Computed values

rigid-ion Morse (force field) run on Fe3AlO6 [R3], -0.8% uniaxial strain along [0001] finished: energy relative to the unstrained structure = 0.524 meV atom⁻¹, uniaxial stress σ (positive in tension) = -2.295 GPa
DFT-r2SCAN run on ordered Na0.5Li0.5V2O5 [Pm] finished: largest local magnetic moment (spin contribution) = 0.930 μB
MACE-MPA-0+D3(BJ) (machine-learned potential) run on β-Si3N4 [P63/m] finished: atomic volume = 10.4 Å^3/atom; vs lab value: volume 10.40 Å³/atom (295 K, diffraction)
DFT-PBEsol run on Fe9PtPd2 [P4/mmm] finished: magnetic moment = 2.09 μ_B/atom